[DFT-PBEsol] ZrNbSi4 [C2/m]: mean atomic volume = 15 Å3/atom
[DFT (r2SCAN)] hcp rhodium [P63/mmc, no. 194], -0.5% uniaxial strain along [0001]: mean atomic volume = 14 Å3/atom [lab value: unstrained Rh (Fm-3m): volume = 13.75 Å³/atom (diffraction)]
[PET-OMat-S (machine-learned potential)] Hg2Mg2STe3 [Pmm2, no. 25]: mean atomic volume = 33 Å3/atom
[DFT (r2SCAN)] half-Heusler ScNiSb [F-43m]: mean atomic volume = 19 Å3/atom
[DFT (LDA)] Ni2Na2CS [P4mm, no. 99]: mean atomic volume = 16 Å3/atom
[SevenNet-0 (machine-learned potential)] wurtzite GaN [P63mc], at 7.5 GPa: mean atomic volume = 11 Å3/atom [lab value: GaN (P63mc) at ambient pressure: volume = 11.52 Å³/atom (diffraction)]
[LAK] Ca2NCl [P-3m1]: mean atomic volume = 19 Å3/atom
[DFT (r2SCAN)] ZrSnSrBaO6 [Pmmm, no. 47]: mean atomic volume = 14 Å3/atom
[DFT-PBEsol] AuF (gold(I) fluoride) [Fm-3m, no. 225]: mean atomic volume = 15 Å3/atom
[DFT (r2SCAN)] bcc sodium: mean atomic volume = 38 Å3/atom [lab value: volume = 37.98 Å³/atom (78 K, diffraction)]
[r2SCAN+D3(BJ)] Li4CaCdSn2 [R-3m]: mean atomic volume = 19 Å3/atom
[DFT-PBE] B31 nickel monosilicide, -2% uniaxial strain along [001]: mean atomic volume = 12 Å3/atom [lab value: unstrained NiSi (Pnma): volume = 12.15 Å³/atom (diffraction)]
[PET-MAD-S 1.6 (machine-learned potential)] Sn [P63/mmc], +1.6% biaxial strain in the (11-20) plane: mean atomic volume = 36 Å3/atom [lab value: unstrained Sn (I41/amd): volume = 27.05 Å³/atom (diffraction)]
[PET-OMat-S (machine-learned potential)] B1 sodium fluoride: mean atomic volume = 13 Å3/atom [lab value: volume = 12.44 Å³/atom (303 K, diffraction)]
[DFT-PBE] Ga8Hf [I4/mmm, no. 139]: mean atomic volume = 18 Å3/atom
[EAM (force field)] ZrWMo [Imma], -0.5% biaxial strain in the (001) plane: mean atomic volume = 18 Å3/atom
[DFT (r2SCAN)] TaWC2 [P3m1], -1.2% uniaxial strain along [1-100]: mean atomic volume = 13 Å3/atom
[PET-OMat-S (machine-learned potential)] Ru4Pt [P-3m1], -2% biaxial strain in the (0001) plane: mean atomic volume = 14 Å3/atom
[rev-vdW-DF2] orthorhombic GeS [Pnma]: mean atomic volume = 21 Å3/atom [lab value: volume = 20.48 Å³/atom (diffraction)]
[rev-vdW-DF2] Sn4SSe3 [Pm]: mean atomic volume = 27 Å3/atom
[MACE-MPA-0+D3(BJ) (machine-learned potential)] LaBa2SbO6 [C2/m, no. 12]: mean atomic volume = 16 Å3/atom
[DFT-PBEsol] Sn4Ir3Fe [R3, no. 146], +1.6% biaxial strain in the (0001) plane (remark: not the ground state): mean atomic volume = 17 Å3/atom
[DFT-PBE] GaAl3In4O12 [R3, no. 146]: mean atomic volume = 11 Å3/atom
[DFT-PBE] AlB2-type VB2 [P6/mmm]: mean atomic volume = 8 Å3/atom [lab value: volume = 7.82 Å³/atom (diffraction)]